Calculated properties

With PBEsol, we obtain for RbSnBi [P63mc] a Voigt–Reuss–Hill shear modulus of 11.64 GPa, a Young's modulus E in the Hill approximation of 29.52 GPa, a c11 of 39.11 GPa, a c12 of 16.98 GPa, a c13 of 12.77 GPa and a c33 of 29.84 GPa. With rVV10, we obtain for monoclinic C3Nb5S6Ta [Cm] a B_0 of 74 GPa. Calculations on monoclinic Al3As3Ga2P2 [Cm] with HLE17 yield a calculated minimum direct band gap of 2.079 eV. In experiments on C10H14MgN4O8 (P-1), the volume is 9.69 Å³/atom (293 K, diffraction). Calculations on triclinic C10H14MgN4O8 [P-1] with rVV10 yield a V/N of 9.3 Å³/atom.